Computed values

When N at the O position (N_O) (site 1 of 2) in Ca5VO6 (C2/m, No. 12) (substituted fraction x = 1/24) is calculated with r²SCAN (remark: not the ground state), the substitution energy E_sub is 3.86 eV.
When MgPb3Sn2Se6 (P3m1, No. 156) is calculated with PET-OMat-S (machine-learned potential), the elastic stiffness coefficient c44 is 35.68 GPa and the Poisson's ratio from the Hill-averaged bulk and shear moduli is 0.293.
When Pd8CuSi2 (001) (Immm, No. 71) (5.7 Å thick) is calculated with r²SCAN, the near-Fermi-level density of states (DOS, window half-width ≈ 0.2 eV) is 0.657 states/eV per atom.
We ran PET-OMat-S (machine-learned potential) on Rh4Ni (C2/m, No. 12) and found that its VRH shear modulus G is 129.5 GPa, its Young's modulus (Voigt–Reuss–Hill average) is 327.6 GPa, its elastic stiffness coefficient c11 is 431.4 GPa, its elastic stiffness coefficient c12 is 147.2 GPa, its elastic stiffness coefficient c13 is 128.5 GPa and its elastic stiffness coefficient c33 is 420.3 GPa.
We ran HSE06 on MgCdSe2 (010) (Cm, No. 8) (4.3 Å thick) and found that its surface energy γ is 0.33 J m-2.
We ran GAM on Ruddlesden-Popper Sr2TiO4 (I4/mmm) and found that its calculated largest spacing between adjacent energy levels near the Fermi level is 1.984 eV and its calculated occupied-unoccupied gap is 1.984 eV. As measured, it has a band gap of 3.52 eV (powder, 295 K, diffuse reflectance).
When Lu at the Sc position (LuSc) in ScNi2Ag (P4/mmm, No. 123) (25% Lu substitution) is calculated with PBEsol (remark: doubtful: differences from other cells or methods may come from unequal k-meshes, smearings or other settings), the near-Fermi-level density of states (DOS, window half-width ≈ 0.4 eV) is 0.391 states/eV per atom.
We ran MACE-MPA-0 (machine-learned potential) on Ba2CuZn (R3m) (remark: without LO-TO splitting) and found that its ω_max(Γ) is 121 cm-1.
When GaAl4P4As (100) (Imm2, No. 44) (7.8 Å thick) is calculated with HSE06, the electron affinity is 4.04 eV.
We ran PET-OMAD-S (machine-learned potential) on vanadium at the W position (5-fold site) in silver pyrotungstate (P-1, No. 2) (substituted fraction x = 1/8) and found that its substitution energy E_sub is 0.10 eV.
We ran HSE06 on Rh at the Fe position (RhFe) in FeAl2 (Fddd, No. 70) (substituted fraction x = 1/16) (remark: doubtful) and found that its calculated occupied-unoccupied gap is 0.000 eV, its net spin magnetisation per cell is 1 μ_B and its maximum site-projected spin moment is 2.404 μ_B.
We ran PBEsol on Mg8Si3GeO16 (Pm) and found that its orientationally averaged effective hole mass (harmonic average) is 2.139 m0 and its formation energy referenced to the Pnma phases of Mg2SiO4 and Mg2GeO4 is 2.308 meV per atom.